DFT results

Compound	Space group	System	Functional	Remark	Volume [Å³ per atom]	experiment
KNiO6I	P312, No. 149	+2.4% [0001] uniaxial strain	DFT (r2SCAN)	-	14.6	-
V3Cr5	P4/mmm, No. 123	(110) in-plane biaxial strain of +2%	DFT (PBEsol)	-	12.0	-
LiTaRuSi	F-43m, No. 216	-	DFT (PBEsol)	-	13.4	-
Al5NAs2Sb2	R3m, No. 160	-	DFT (PBEsol)	-	22.5	-
Pd2AuCuSn4	P-3m1, No. 164	-	hybrid DFT (HSE06)	-	20.3	-
ordered Cd0.5Hg0.5MnS2	I-42m, No. 121	-	DFT (PBEsol)	-	23.0	-
FeCo3Pt3	Cm	-	EAM (force field)	-	12.5	-
MgScPt4Ga2	Amm2, No. 38	-	DFT (PBEsol)	-	15.9	-
Zr4Ir2Co	R-3m, No. 166	-	DFT (r2SCAN)	-	19.4	-
CoNi4Si10	C2/m, No. 12	-3% [001] uniaxial strain	PET-OMat-S (machine-learned potential)	-	13.0	-
Mo4NbN4	I4/m, No. 87	-	DFT (PBEsol)	-	10.6	-
orthorhombic SiP	Cmc21	-	SevenNet-0+D3(BJ) (machine-learned potential)	-	19.5	volume 20.64 Å³/atom (293 K, diffraction)
NaAu3ZrTe4	Ima2, No. 46	-	SevenNet-l3i5 (machine-learned potential)	-	32.3	-
TaMoRuIr5	Pmm2, No. 25	-	SevenNet-0 (machine-learned potential)	-	15.0	-
BiSO	I4/mmm	-	DFT (LDA)	-	18.2	-
ordered PbCd0.5Zn0.5Se2	Pm, No. 6	at a pressure of 2 GPa	DFT (r2SCAN)	-	29.5	-
Cs3AuGe4	Pmmn	-	DFT (PBEsol)	-	35.3	volume 35.69 Å³/atom (diffraction)
CsMg3ZnPAs2	Pmm2, No. 25	(010) in-plane biaxial strain of -0.5%	GAM	-	26.5	-
Li3BiO4	I-43m	-	r²SCAN+SOC	-	10.2	-
SrRuAs	P4/nmm, No. 129	-	optB88-vdW	-	25.2	-
Sn7C	Pmm2, No. 25	-	PET-OMat-S (machine-learned potential)	-	30.6	-
Ta3MoCo3Al	P-6m2	-	PET-OMat-S (machine-learned potential)	-	14.9	-
Mg5NiIn	P4/mmm, No. 123	(001) in-plane biaxial strain of -0.75%	DFT (r2SCAN)	-	20.2	-
AuCuSb2O2Se2	P-4m2, No. 115	-	DFT (r2SCAN)	-	17.2	-
Ga2AlN2As	P3m1	-	DFT (PBEsol)	-	14.2	-
FePdP	P4/nmm	-	DFT (PBEsol)	-	12.4	-
InGa3B3As7	R3m	-	DFT (PBEsol)	-	19.3	-
CaRuCuSi2	C2	-	DFT (r2SCAN)	-	16.5	-
SnH4	I-43m, No. 217	-	rev-vdW-DF2	doubtful: two programs disagree under rev-vdW-DF2	17.1	-
TiInCl6	R-3, No. 148	-	DFT (PBEsol)	-	23.3	-
IrGe	F-43m, No. 216	-	vdW-DF2	-	23.0	IrGe (Pnma): volume 15.37 Å³/atom (diffraction)
CrF6	R-3	at 6 GPa	LDA+U	-	9.6	-